rock-salt ZrN in Fm-3m | RPBE | elastic stiffness c33: 499 GPa | elastic stiffness c44: 114 GPa | elastic stiffness c66: 114 GPa [measured: C44 138 GPa (rock salt)]
Bi3 Fe1 Mo2 O12 in C2/c | r²SCAN, corrected for spin-orbit coupling | formation energy from the elements: -1.70 eV/atom
Hg2 O4 S1 in P2/c | optB88-vdW | volume: 17.2 Å³ per atom [measured: volume 16.61 Å³/atom (diffraction)]
La2 O6 S1 in C2/c | PBE | formation energy from the elements: -2.70 eV/atom
beryllonite (NaBePO₄) in P2₁/c | revPBE+D3 | unit-cell parameter a: 8.133 Å | b: 7.775 Å | lattice constant c: 16.383 Å | lattice parameter β: 119.71 degrees
face-centered cubic Pd | r²SCAN+rVV10 | cohesive energy per atom: 4.45 eV/atom [measured: cohesive energy 376.6 kJ/mol (bulk heat of sublimation)]
Ag1 I2 O8 V1 in Pccn | r²SCAN+rVV10 | cohesive energy per atom: 3.79 eV/atom
In1 Ni2 Ti1 in Fm-3m | revTPSS | spin contribution to the Ni magnetic moment: 0.00 μB | spin contribution to the Ti magnetic moment: 0.00 μB